Simulation summary

hexagonal BiPO4 [P3121] by r2SCAN -> calculated energy gap 4.94 eV; vs experiment: BiPO4 (phase not stated): band gap 3.85 eV
F8 Rh1 Sr2 [#12] by r2SCAN -> calculated energy gap 0.45 eV
Ba2 Ir1 O4 [#142] by r2SCAN -> calculated energy gap 0.00 eV; vs experiment: Ba2 Ir1 O4 (I4/mmm): band gap 0.11 eV (film, 295 K, optical absorption edge)
Gd2 O15 W4 [#14] by r2SCAN -> calculated energy gap 4.40 eV
Al1 C1 Ti2 [#160] by r2SCAN -> calculated energy gap 0.00 eV; vs experiment: Al1 C1 Ti2 (MAX phase, P63/mmc): band gap 0 eV (a metal, no gap)
Mn2Si(P2O7)2 [C2/c] by r2SCAN+U -> calculated energy gap 4.40 eV
fluorite CdF2 [Fm-3m] by r2SCAN -> calculated energy gap 3.79 eV; vs experiment: band gap 8.0 eV (approximate)
stannite Ag2CdSnSe4 by r2SCAN+rVV10 -> calculated energy gap 0.14 eV
rock-salt GaN [Fm-3m] by r2SCAN -> calculated energy gap 1.16 eV; vs experiment: GaN (hexagonal, P63mc): band gap 3.4 eV
Fe2F5·2H2O [#15] by r2SCAN+U -> calculated energy gap 0.86 eV
lead zirconium oxide [#140] by r2SCAN -> calculated energy gap 2.56 eV
Ge2As2Se5 [P-3m1] by r2SCAN+rVV10 -> calculated energy gap 0.56 eV
sodium cadmium orthophosphate [#62] by r2SCAN -> calculated energy gap 3.75 eV
MnTe2 [Pnnm] by r2SCAN -> calculated energy gap 0.00 eV
Mo1 Se2 Te4 W2 [#156] by r2SCAN+rVV10 -> calculated energy gap 0.49 eV
S2 Sr3 Te1 [#164] by r2SCAN+rVV10 -> calculated energy gap 1.89 eV
LiGaW2O8 [P2/c] by r2SCAN -> calculated energy gap 3.63 eV
I2 La2 Te1 [#166] by r2SCAN+rVV10 -> calculated energy gap 0.00 eV
A15 Nb3Te by r2SCAN -> calculated energy gap 0.00 eV; vs experiment: band gap 0 eV (A15, a metal, no gap)
Li2SeO4·H2O [P21] by r2SCAN -> calculated energy gap 5.10 eV
Fe1 O7 Rb1 Se2 [#166] by r2SCAN+U -> calculated energy gap 2.65 eV
Ge1 O5 Sn3 [#4] by r2SCAN -> calculated energy gap 1.88 eV
Cr1 O6 Pd2 [#2] by r2SCAN+rVV10 -> calculated energy gap 0.17 eV
Ag2 S4 Si1 Sr1 [#23] by r2SCAN -> calculated energy gap 1.15 eV; vs experiment: Ag2 S4 Si1 Sr1 (tetragonal, I-42m): band gap 2.08 eV
tetragonal silver monoxide by r2SCAN -> calculated energy gap 0.24 eV; vs experiment: AgO (P21/c): band gap 1.0 eV (lower end of a quoted experimental range)
Al1 Ba2 Ga1 Te5 [#36] by r2SCAN+rVV10 -> calculated energy gap 0.83 eV
Pb1 Pd2 Sm2 [#127] by r2SCAN (remark: 4f levels left out) -> calculated energy gap 0.00 eV
O5 P1 Te1 [#62] by r2SCAN -> calculated energy gap 0.00 eV
CaCuSi4O10 [P4/ncc] by r2SCAN -> calculated energy gap 2.15 eV
B1 Ca1 O4 Y1 [#62] by r2SCAN -> calculated energy gap 4.95 eV
strontium hexafluoroaurate(V) [#115] by r2SCAN+rVV10 -> calculated energy gap 2.28 eV
As1 In1 O3 [#160] by r2SCAN -> calculated energy gap 3.40 eV